| Compound | Space group | Functional | Shear modulus [GPa] | E-modulus [GPa] | Poisson's ratio | D_calc [g/cc] | Bulk modulus −V(∂P/∂V) [GPa] | Elastic anisotropy index Aᵁ | lab value |
|---|---|---|---|---|---|---|---|---|---|
| CuInZrSe2S | Cmcm | DFT-r2SCAN | 28.0 | 68.3 | 0.22 | 5.69 | 38.7 | 0.96 | - |
| Mg6 N1 Si2 | Fm-3m, no. 225 | DFT-r2SCAN | 45.8 | 112 | 0.23 | 2.37 | 68.4 | 0.31 | - |
| Ga1 H1 P1 Rb1 | P3m1, no. 156 | DFT-r2SCAN | 26.3 | 64.7 | 0.23 | 3.64 | 37.4 | 1.7 | - |
| La2PdSi3 | Fmmm | DFT-r2SCAN | 59.2 | 147 | 0.24 | 5.88 | 93.9 | 0.14 | - |
| C1 Ga1 Y3 | Imma, no. 74 | DFT-r2SCAN | 59.8 | 145 | 0.21 | 5.09 | 82.5 | 0.06 | - |
| Ca1 O6 Sr1 Ti2 | Cmcm, no. 63 | DFT-r2SCAN | 110 | 276 | 0.26 | 4.59 | 188 | 0.07 | - |
| Fe2 Ni2 Pd3 | C2/m, no. 12 | DFT-r2SCAN | 64.0 | 172 | 0.34 | 9.96 | 183 | 1.2 | - |
| FeSi | P21/c | DFT-r2SCAN | 119 | 296 | 0.24 | 6.36 | 187 | 0.24 | FeSi (B20, P213): bulk modulus 173 GPa (ultrasonic spectroscopy); FeSi (FeSi type, P213): density 6.171 g/cm³ (X-ray); FeSi (P213): shear modulus 116.5 GPa (ultrasonic interferometry with synchrotron X-rays), Young's modulus 310 GPa |
| K4Ni(N3)6·2H2O | P-1, no. 2 | DFT-r2SCAN | 6.8 | 18.7 | 0.37 | 2.14 | 22.2 | 6.3 | - |
| B1 Ru2 Zn1 | Cmcm, no. 63 | DFT-r2SCAN | 115 | 297 | 0.29 | 9.83 | 238 | 0.26 | - |
| In4 O12 Sn3 | P-1, no. 2 | DFT-r2SCAN | 69.5 | 185 | 0.33 | 7.23 | 181 | 0.62 | In4 O12 Sn3 (rhombohedral, fluorite-related, R-3): density 7.3 g/cm³ (theoretical (X-ray) density) |
| Ir1 Mg2 Ni1 | Fm-3m, no. 225 | DFT-r2SCAN | 63.7 | 164 | 0.29 | 8.75 | 128 | 1.3 | - |
| ordered CuIn0.5Ga1.5 | P-4m2, no. 115 | DFT-r2SCAN | 33.4 | 88.6 | 0.32 | 7.28 | 84.1 | 0.21 | - |
| Cr1 Mo1 Ta6 | I4/mmm, no. 139 | DFT-r2SCAN | 72.1 | 193 | 0.34 | 15.1 | 195 | 0.01 | - |
| CoAl2TeO8 | Cmmm | r²SCAN+U | 138 | 345 | 0.25 | 5.41 | 220 | 1.2 | - |
| C2H7MnO8P | P21/c | r²SCAN+U+rVV10 | 21.9 | 56.2 | 0.28 | 2.47 | 39.1 | 0.92 | - |